crystal; space group; system; method; result; measured
Cu2Sb; P4/nmm; -; BLYP; volume 18 Å³/atom; volume = 16.28 Å³/atom (diffraction)
monticellite (CaMgSiO4); Pnma; on the r2SCAN structure; RPA; bulk modulus B 110 GPa; bulk modulus = 113 GPa (monticellite, single crystal, pressure derivative assumed 4, static compression XRD)
cubic silicon hexaboride; -; -; B3LYP; calculated direct band gap 1.77 eV; SiB6 (Pnnm): band gap = 0.5 eV (approximate)
NbS₂Cl₂; C2/m; -; r2SCAN; heat of formation -1.2 eV atom⁻¹; -